Calculated properties

## Hf2MoN3 (P-3m1, no. 164)
TPSS results
DOS within ~0.2 eV of E_F: 0.457 states/eV per atom

## TiSnSi2O8 (P3, no. 143), P3 ordering, 88% unlike pairs
rigid-ion Morse (force field) results
total energy minus that of the P3 configuration in which 25% of pairs are unlike: -34.70 meV per atom

## Pb2TiSnO6 (Pmm2), +1% uniaxial strain along [100]
DFT-PBE results
V/N: 14 Å³ per atom

## Al5P2As3 (R3m), +0.5% biaxial strain in the (0001) plane
DFT-PBE results
unit-cell edge length a: 4.007 Å
c-axis lattice parameter: 48.73 Å
mass density: 3.099 g/cm^3
mean nearest-neighbor separation: 2.427 Å
smallest first-neighbour distance of arsenic: 2.464 Å
distance from arsenic to the furthest atom in its first coordination sphere: 2.480 Å

## Se (P3_121, no. 152), [0001] axis strained uniaxially by +1%
r2SCAN+D3(BJ) results
calculated lowest direct bandgap: 0.582 eV
experiment: unstrained Se (P3221): smallest direct gap 1.95 eV (at an unstated temperature)

## CuZnO2 (R-3m, no. 166), 12 GPa
DFT (LDA) results
magnetic moment per atom: 0.2 μ_B/atom

## MgSn3O4 (Pmm2, no. 25)
DFT-PBEsol results
calculated bandgap: 0.3 eV

## hexagonal Pt2Si, (0001) biaxial strain, ε = -3%
r2SCAN+SOC results
calculated bandgap: 0.0 eV

## Fe2SeTe (P-3m1)
PET-OMat-S (machine-learned potential) results
C44: 24.76 GPa

## ScGaAlN3 (I4mm, no. 107), (001) plane strained biaxially by -3%, remaining dimensions unchanged
DFT-PBEsol results
calculated lowest direct bandgap: 0.570 eV

## TiSi (Cmmm, no. 65)
vdW-DF2 results
V/N: 16 Å³ per atom

## Pd2Ni2SiGe3 (Pm, no. 6), (001) biaxial strain, ε = +1%
DFT-PBEsol results
V/N: 14 Å³ per atom

## SnSi7C8 (P3m1, no. 156)
GLLB-SC results
calculated lowest direct bandgap: 3.207 eV

## PbCdSe2 (Cm, no. 8)
DFT-PBEsol results
harmonic mean of the directional hole effective masses: 0.707 m_0

## BAs (P-6m2)
DFT-HSE06 results
calculated lowest direct bandgap: 1.082 eV
experiment: BAs (zinc blende, F-43m): smallest direct gap 4.12 eV (300 K, spectroscopic ellipsometry)

## SiSn (F-43m), at 2 GPa
LAK results
V/N: 28 Å³ per atom

## HfSiO4 (F-43m, no. 216)
DFT-PBEsol results
ΔH_f: -3.1 eV atom⁻¹
experiment: HfSiO4 (I41/amd): formation enthalpy -2050 kJ/mol (powder, 298 K, drop solution calorimetry)

## ZrMoN2 (P-6m2, no. 187)
PET-OMAD-S (machine-learned potential) results
ΔH_f: -1.1 eV atom⁻¹

## ZnCu2 (I4/mmm, no. 139), (001) biaxial strain, ε = -1%
DFT-PBE results
softest optical mode frequency at q = 0 (negative if unstable): 173.2 cm⁻¹

## AlPS4, sheet, with the lattice vectors of CrPS4
DFT-PBEsol results
valence band maximum below the vacuum level: 6.2 eV

## BiLaO3 (R3c, no. 161), 2.5 GPa
DFT-PBE results
calculated bandgap: 3.2 eV

## Pt (Fm-3m)
DFT-PBEsol results
DOS within ~0.2 eV of E_F: 1.797 states/eV per atom
mean Fermi velocity ⟨v_F⟩: 4.339 10⁵ m/s

## TiSnO4 (C2, no. 5)
DFT-HSE06 results
calculated lowest direct bandgap: 3.907 eV

## CoNiGeSi (Pmn2_1, no. 31)
DFT-PBEsol results
unit-cell edge length a: 3.211 Å
cell parameter along the b axis: 5.258 Å
c-axis lattice parameter: 5.795 Å
mass density: 7.411 g/cm^3
mean nearest-neighbor separation: 2.282 Å

## SnSiGeAs4 (P2, no. 3), (001) plane strained biaxially by -1.5%, remaining dimensions unchanged
DFT-PBE results
energy relative to the unstrained structure: 3.889 meV per atom
half-trace of the in-plane stress tensor (compression negative): -1.723 GPa

## SrSnS3 (Amm2)
DFT-PBE results
calculated bandgap: 0.0 eV

## TiTaSi4 (F222, no. 22), (010) biaxial strain, ε = -2%
DFT-r2SCAN results
remark: doubtful
energy relative to the unstrained structure: 19.48 meV per atom

## CeNO4 (Cmcm, no. 63), +3% strain along [100], no Poisson relaxation
MACE-MPA-0 (machine-learned potential) results
energy relative to the unstrained structure: 2.306 meV per atom
longitudinal stress in uniaxial tension (+) or compression (−): 1.325 GPa

## AlGeSiO6 (P2, no. 3), (001) biaxial strain, ε = +0.8%
DFT (LDA) results
unit-cell edge length a: 5.242 Å
cell parameter along the b axis: 5.968 Å
c-axis lattice parameter: 5.195 Å
mass density: 2.603 g/cm^3
mean nearest-neighbor separation: 1.664 Å
smallest first-neighbour distance of germanium: 1.726 Å

## Sr2PbNbO6 (Fm-3m, no. 225)
DFT-PBEsol results
V/N: 15 Å³ per atom

## 3R-MoSSe, [11-20] axis strained uniaxially by +1%
rev-vdW-DF2 results
calculated bandgap: 0.8 eV
experiment: MoSSe (P3m1): optical gap 1.68 eV (film, 1 layer, photoluminescence)

## MgSnPAs (R3m, no. 160)
PET-MAD-S 1.6 (machine-learned potential) results
compression modulus: 52 GPa